Computed values

crystal, space group, theory, result, experimental value
rocksalt lanthanum monotelluride, Fm3̄m, rVV10, lattice parameter a 6.543 Å, a = 6.436 Å (diffraction)
PtAs2, Pa-3, HSEsol, lattice parameter a 5.937 Å, a = 5.966 Å (diffraction)
CaCu5-type lanthanum pentanickel, -, r2SCAN+D3, lattice parameter a 4.929 Å; lattice parameter c 3.920 Å, "a = 5.013, c = 3.976 Å (CaCu5 type)"
Ga2 Ru1, Fddd, r²SCAN, lattice parameter a 4.730 Å; lattice constant b 8.195 Å; lattice parameter c 8.694 Å, "a = 8.19, c = 8.712 Å (orthorhombic TiSi2 type, ceramic, powder XRD, on the paper's own axes)"
CaAl4O7, C2/c, revPBE, lattice parameter a 13.066 Å; lattice constant b 9.021 Å; lattice parameter c 5.531 Å; lattice angle β 106.08 °, "a = 12.894, b = 8.89, c = 5.449 Å (powder, X-ray diffraction, on the paper's own axes)"
Pb2 Pd1, I4/mcm, revTPSS, lattice parameter a 6.898 Å; lattice parameter c 5.781 Å, "a = 6.849, c = 5.833 Å (CuAl2 type, X-ray diffraction)"
Ba3 Ge1 S5, Pnma, revPBE, lattice parameter a 12.370 Å; lattice constant b 9.668 Å; lattice parameter c 8.883 Å, "a = 12.053, b = 9.55, c = 8.598 Å (296 K, diffraction, on the paper's own axes)"
omeiite (OsAs₂), -, PBE+D3, lattice parameter a 5.429 Å; lattice constant b 6.201 Å; lattice parameter c 3.011 Å, "a = 5.412, b = 6.19, c = 3.013 Å (diffraction, on the paper's own axes)"
zincblende cadmium selenide, F4̄3m, r²SCAN, lattice parameter a 6.131 Å, "a = 6.05 Å (cubic, 300 K)"
tetragonal silver gallium sulfide, -, GGA-PBEsol, lattice parameter a 5.653 Å; lattice parameter c 10.493 Å, "a = 5.74 Å (chalcopyrite, X-ray diffraction)"
Al1 Be1 H1 O5 Si1, P2₁/c, r2SCAN+rVV10, lattice parameter a 4.622 Å; lattice constant b 14.281 Å; lattice parameter c 4.769 Å; lattice angle β 100.22 °, "c = 4.633 Å (euclase, monoclinic, single crystal, 300 K, P21/a setting, single-crystal XRD, on the paper's own axes)"
wolframite-type magnesium tungstate, -, revPBE, lattice parameter a 4.778 Å; lattice constant b 5.812 Å; lattice parameter c 5.000 Å; lattice angle β 90.78 °, "a = 4.689, b = 5.675, c = 4.928 Å (wolframite, powder x-ray diffraction, on the paper's own axes)"
dwornikite (NiSO₄·H₂O), -, r²SCAN, lattice parameter a 6.736 Å; lattice constant b 7.682 Å; lattice parameter c 7.388 Å; lattice angle β 116.92 °, "a = 6.829, b = 7.605, c = 7.463 Å (monoclinic kieserite type (alpha), single crystal, 293 K, C2/c setting, single-crystal XRD, on the paper's own axes)"
cubic double perovskite barium zinc tungstate, -, optB88-vdW, lattice parameter a 8.164 Å, a = 8.122 Å (experimental value quoted from Iwakura et al.)
Cd1 Ge1 Li2 S4, Pmn2₁, B3LYP, lattice parameter a 7.886 Å; lattice constant b 6.930 Å; lattice parameter c 6.492 Å, "a = 7.737, b = 6.85, c = 6.369 Å (single crystal, 295 K, single-crystal X-ray diffraction, on the paper's own axes)"
Eu1 Pd2 Si2, I4/mmm, HSE06, lattice parameter a 4.271 Å; lattice parameter c 9.894 Å, "a = 4.24, c = 9.863 Å (300 K, powder X-ray diffraction)"
KBOC (K₃B₆O₁₀Cl), R3m, SCAN, lattice parameter a 10.041 Å; lattice parameter c 8.824 Å, "a = 10.062, c = 8.836 Å (X-ray diffraction)"
potassium nonahydridorhenate (K₂ReH₉), P6̄2m, r²SCAN, lattice parameter a 9.528 Å; lattice parameter c 5.521 Å, "a = 9.607, c = 5.508 Å (hexagonal)"
Bi2Fe4O9, Pbam, revPBE, lattice parameter a 8.158 Å; lattice constant b 8.675 Å; lattice parameter c 6.116 Å, "a = 7.905, b = 8.428, c = 6.005 Å (diffraction, on the paper's own axes)"
I3 K1 O13 V2, Ima2, optB88-vdW, lattice parameter a 13.875 Å; lattice constant b 10.252 Å; lattice parameter c 7.950 Å, "a = 14.136, b = 10.201, c = 8.064 Å (293 K, diffraction, on the paper's own axes)"
CaTi2O4-type magnesium chromite, -, PBE+U, lattice parameter a 2.875 Å; lattice constant b 9.639 Å; lattice parameter c 9.783 Å, "a = 2.851, b = 9.489, c = 9.679 Å (powder, X-ray diffraction, on the paper's own axes)"
rutile-type chromium dioxide, -, LAK, lattice parameter a 4.441 Å; lattice parameter c 2.948 Å, a = 4.41 Å
half-Heusler hafnium nickel tin, -, r²SCAN, lattice parameter a 6.076 Å, "a = 6.08 Å (half-Heusler, MgAgAs type)"
chalcopyrite lithium gallium telluride, -, rev-vdW-DF2, lattice parameter a 6.355 Å; lattice parameter c 11.900 Å, "a = 6.338, c = 11.701 Å (chalcopyrite, 300 K, powder XRD)"